Br2NbSe2 (C2/m, no. 12), +3.6% biaxial strain in the (001) plane, other dimensions held by HSE06@PBE => calculated smallest direct gap 1.427 eV
C2GePb3 (Imm2, no. 44) by vdW-DF-C09 => mean atomic volume 23.1 Å³/atom
MoSSe3Te2W2, freestanding sheet, +1.5% biaxial strain in its plane by Stillinger-Weber (force field) => strain energy 5.731 meV atom⁻¹, mean normal membrane stress (tension positive) 1.820 N/m
A-type O3Y2, at 2.5 GPa by SevenNet-0 (machine-learned potential) => mean atomic volume 13.7 Å³/atom; vs observed: O3Y2 (Ia-3) at ambient pressure: volume 14.81 Å³/atom (diffraction)
AsIn3P2 (Cc, no. 9), -0.5% uniaxial strain along [001] by PBE0@PBE => calculated smallest direct gap 1.606 eV
Ge5SiN8 (Pm), +1% uniaxial strain along [010] by MACE-MPA-0 (machine-learned potential) => mean atomic volume 12.4 Å³/atom
ZrTiS2Se2 (Pm), +2.4% biaxial strain in the (100) plane, other dimensions held by DFT-LDA => N(E) within ~0.2 eV of E_F 0.108 states/eV per atom
Ge2HfO8Zr (C222, no. 21) by DFT (PBE) => enthalpy of formation -2.47 eV/atom